{"compound": "monoclinic Bi₂PN", "space_group": "P2", "method": "r²SCAN+rVV10", "formation energy [eV/atom]": -0.10}
{"compound": "SnIr2O7", "space_group": "P42/mmc", "method": "r²SCAN+rVV10", "largest atomic moment [μB]": 0.53, "magnetisation [T]": 0.00, "size of the spin polarisation at Fermi level [%]": 0.00, "lead of parallel spins over the best other order [meV per magnetic atom]": -15}
{"compound": "monoclinic CdAuS₂", "space_group": "C2/m", "method": "r2SCAN meta-GGA", "magnetic moment [μB/atom]": 0.00}
{"compound": "hexagonal Sc₅Sn₃", "space_group": "P6₃/mcm", "method": "r2SCAN meta-GGA", "volume [Å³/atom]": 23.4, "experiment": "volume 22.85 Å³/atom (diffraction)"}
{"compound": "orthorhombic BaLa₂SnTe₂", "space_group": "Cmcm", "method": "r2SCAN meta-GGA", "bulk modulus [GPa]": 45}
{"compound": "V3Tc4Mn", "space_group": "Im-3m", "method": "r²SCAN+rVV10", "magnetic moment [μB/atom]": 0.30}
{"compound": "TlTiTe2", "space_group": "P-3m1", "method": "r2SCAN meta-GGA", "remark": "the magnetic order is undecided", "largest atomic moment [μB]": 0.79, "magnetisation [T]": 0.08, "size of the spin polarisation at Fermi level [%]": 49, "lead of parallel spins over the best other order [meV per magnetic atom]": 0.0}
{"compound": "monoclinic CuNiO₂", "space_group": "C2/m", "method": "r²SCAN+U", "spin polarisation of a current along its best direction [%]": 3, "largest altermagnetic splitting [eV]": 0.07, "mean altermagnetic splitting [eV]": 0.024, "lead of the best altermagnetic order over the best other [meV per magnetic atom]": 1.9}
{"compound": "trigonal CuSe", "space_group": "P3̄m1", "system": "ISPIN = 1", "method": "r²SCAN+rVV10", "volume [Å³/atom]": 19.4, "experiment": "CuSe (P63/mmc): volume 19.31 Å³/atom (diffraction)"}
{"compound": "LiCrHP2O7", "space_group": "P-1", "method": "r²SCAN+U", "magnetic moment [μB/atom]": 0.00}
{"compound": "orthorhombic MnCu₂", "space_group": "Cmme", "method": "r2SCAN meta-GGA", "shear modulus [GPa]": 59, "Young's modulus [GPa]": 153}
{"compound": "orthorhombic Li₂Ru₂Ge₂B", "space_group": "Cmcm", "method": "r2SCAN meta-GGA", "volume [Å³/atom]": 12.7}